At the DFT (PBEsol) level, Ga4PBi2Sb (space group I-42m) (+1.5% uniaxial strain along [001]) shows an E_strain of 0.967 meV per atom and a longitudinal stress in uniaxial tension (+) or compression (−) of 0.822 GPa.
In experiments on unstrained Mg2CaSb2 (P-3m1), the volume is 28.51 Å³/atom (diffraction). According to DFT-LDA, Mg2CaSb2 (space group P-3m1, trigonal) (-1.5% biaxial strain in the (0001) plane) has a mean atomic volume of 26.5 A^3/atom.